Benchmark for K2PtS15 (Cc)

### Volume
| source | value | notes |
|---|---|---|
| r2SCAN+rVV10 | 24.87 Å³/atom | calculated |
| experiment | 27.53 Å³/atom | diffraction |